Computed values

| crystal | space group | case | method | remark | result | measured |
|---|---|---|---|---|---|---|
| In3GaP4 | Cm | +0.5% uniaxial strain along [001] | r2SCAN | - | atomic volume 24 Å³/atom | - |
| TiNiAl2 | I4/mmm | +1.5% uniaxial strain along [001] | MEAM (force field) | doubtful: it relaxed to a cell whose proportions differ from the given one's by over 8% | E_strain 0.461 meV/atom; axial stress under uniaxial loading (tensile positive) 0.618 GPa | - |
| Cs2PbCuBr6 | Fm-3m | - | PET-OMat-S (machine-learned potential) | - | atomic volume 35 Å³/atom | - |
| MoSSe | P-3m1 | - | optB88-vdW | - | c33 49.26 GPa; c44 12.39 GPa; Poisson's ratio νH in the Hill approximation 0.240 | - |
| W2MoSi6 | C222 | - | LDA | - | unit cell dimension a 4.561 Å; b-axis length 7.907 Å; cell parameter along the c axis 6.568 Å; ρ 8.862 g/cm³; mean nearest-neighbour (NN) spacing 2.547 Å; minimum first-shell coordination distance d_min of Si 2.541 Å | - |
| GaAl6As6Sb | R3m | - | PBE | - | unit cell dimension a 4.106 Å; cell parameter along the c axis 70.42 Å; ρ 3.891 g/cm³; mean nearest-neighbour (NN) spacing 2.494 Å | - |
| Pb2BiNbO6 | Pmm2 | - | revTPSS | - | conduction-band effective mass 0.56 m0 | - |
| scandium oxide (Sc2O3) | P-421c | - | MACE-MPA-0 (machine-learned potential) | - | atomic volume 15 Å³/atom | Sc2O3 (Ia-3): volume 11.92 Å³/atom (diffraction) |
| Mg2Sn3O5 | Imm2 | - | SevenNet-0 (machine-learned potential) | - | lowest zone-center optical phonon frequency (negative if imaginary) -38.58 cm-1 | - |
| VNbO4 | Cmmm | - | PBEsol | - | unit cell dimension a 6.569 Å; b-axis length 6.661 Å; cell parameter along the c axis 2.954 Å; ρ 5.341 g/cm³; mean nearest-neighbour (NN) spacing 1.971 Å; minimum first-shell coordination distance d_min of Nb 1.993 Å | - |
| TiSnPt2S8 | C2/m | +3.6% biaxial strain in the (001) plane | MACE-MPA-0 (machine-learned potential) | - | atomic volume 22 Å³/atom | - |
| BaSrGa10 | P6/mmm | - | PBEsol | - | ρ 6.099 g/cm³; mean nearest-neighbour (NN) spacing 2.806 Å; unit cell dimension a 5.874 Å; cell parameter along the c axis 8.401 Å; mean radius of the first coordination shell around the gallium site 2.779 Å | - |
| LiCaAgAl | F-43m | at 5 GPa | PBEsol | without LO-TO splitting | highest Γ-point phonon frequency 343 cm-1 | - |
| BaPbTiSnO6 | P42/mmc | -2.4% uniaxial strain along [001] | PBE | - | E_strain 5.646 meV/atom; axial stress under uniaxial loading (tensile positive) -5.605 GPa | - |
| Ba2ZrPbO6 | Fm-3m | -1% biaxial strain in the (001) plane | HSE06@PBE | - | calculated energy gap 3.8 eV | - |
| MoAl2 | I4/mmm | - | PBE | - | DOS within ~0.2 eV of EF 0.918 states/eV per atom; mean magnitude of the group velocity on the Fermi surface 3.056 10⁵ m/s | - |
| Ge2SSe | P4/nmm | - | SevenNet-l3i5 (machine-learned potential) | - | formation energy from the elements -0.2 eV atom⁻¹ | - |
| Bi2Al4O9 | Pbam | +1% biaxial strain in the (001) plane | PBEsol | - | hole effective mass (harmonic mean over directions) 1.986 m0; E_strain 1.433 meV/atom; average in-plane stress (tensile positive) 2.254 GPa | - |
| LiZrNbCo | Pmm2 | - | LDA | - | DOS within ~0.2 eV of EF 0.895 states/eV per atom | - |
| Ge2Sn | I4/mmm | - | optB88-vdW | - | formation energy from the elements 0.3 eV atom⁻¹ | - |
| Al4P3As | Amm2 | +2.4% uniaxial strain along [010] | rSCAN | - | atomic volume 21 Å³/atom | - |
| In5PAs3Sb | Cm | - | r2SCAN | - | atomic volume 29 Å³/atom | - |
| tin diselenide (SnSe2) | - | freestanding sheet | HSEsol | - | ionisation energy 6.6 eV | - |
| CdZnGa4O8 | F-43m | on the lattice of CdZnIn4O8 | PBEsol | - | bulk modulus B0 62 GPa | - |